Simulation summary

* ordered BeSn0.5Ge0.5BiAs in C2, No. 5: SG4 average volume per atom 24.5 Å^3/atom
* tetragonal BaPbO3 in I4/mcm, +1% biaxial strain in the (100) plane: GGA-PBEsol average volume per atom 15.8 Å^3/atom; vs lab value: unstrained BaPbO3 (C2/m): volume = 15.47 Å³/atom (diffraction)
* low cristobalite (SiO2), +2% biaxial strain in the (100) plane: PET-OMat-S (machine-learned potential) (remark: doubtful) average volume per atom 16.0 Å^3/atom; vs lab value: unstrained SiO2 (P41212): volume = 14.27 Å³/atom (296 K, diffraction)
* CaAuSb in P63mc, No. 186: LDA average volume per atom 22.9 Å^3/atom; vs lab value: CaAuSb (P63/mmc): volume = 23.85 Å³/atom (diffraction)
* CsIrO2 in R-3m, No. 166: r²SCAN average volume per atom 15.0 Å^3/atom
* YSeF in P63mc: PET-MAD-S 1.6 (machine-learned potential) average volume per atom 20.9 Å^3/atom; vs lab value: YSeF (Pnma): volume = 21.28 Å³/atom (diffraction)
* CuGaO2 in I-42d, No. 122: r²SCAN average volume per atom 11.8 Å^3/atom; vs lab value: CuGaO2 (R-3m): volume = 11.32 Å³/atom (diffraction)
* Mn3Pb in Fm-3m: r²SCAN (remark: not the ground state) average volume per atom 17.8 Å^3/atom
* BaLaZn2Si2 in P-3m1, No. 164, +2% biaxial strain in the (0001) plane: r²SCAN+D3(BJ)-ATM+SOC average volume per atom 24.9 Å^3/atom
* NaAlH2 in Cmcm: HSE average volume per atom 15.7 Å^3/atom
* TaPt3Zn2 in P4/mmm: r²SCAN-L average volume per atom 15.2 Å^3/atom
* thortveitite-type Sc2Ge2O7, +0.75% biaxial strain in the (100) plane: GGA-PBEsol average volume per atom 12.5 Å^3/atom
* MnRuRhGe in F-43m: GGA-PBEsol average volume per atom 13.2 Å^3/atom
* Ga2BN2P in Imm2: GGA-PBEsol average volume per atom 11.5 Å^3/atom
* BiInSb2Te6 in Imm2, No. 44: HISS average volume per atom 31.7 Å^3/atom
* LaTiRh2Zn in I-4m2, No. 119: GGA-PBEsol average volume per atom 18.4 Å^3/atom
* Ti2Au2C in R-3m, No. 166: GGA-PBEsol average volume per atom 14.3 Å^3/atom
* Ta2O5 in Pmmn, No. 59, +3% biaxial strain in the (001) plane: r²SCAN average volume per atom 14.5 Å^3/atom; vs lab value: unstrained Ta2O5 (Pmmm): volume = 12.73 Å³/atom (diffraction)
* B1 TaC, +3% uniaxial strain along [111]: r²SCAN average volume per atom 11.3 Å^3/atom; vs lab value: unstrained TaC (Fm-3m): volume = 11.04 Å³/atom (diffraction)
* BaScCuTe3 in Cmcm: GGA-PBEsol average volume per atom 28.1 Å^3/atom
* RhAl2 in Cmcm, No. 63: HSE12s average volume per atom 13.9 Å^3/atom
* Ti2NbPt in Fm-3m: SevenNet-0 (machine-learned potential) average volume per atom 16.3 Å^3/atom
* Mg2Cd3S5 in R-3m: LDA average volume per atom 18.7 Å^3/atom
* TiTa2NbC4 in Pmm2: r²SCAN+SOC average volume per atom 10.9 Å^3/atom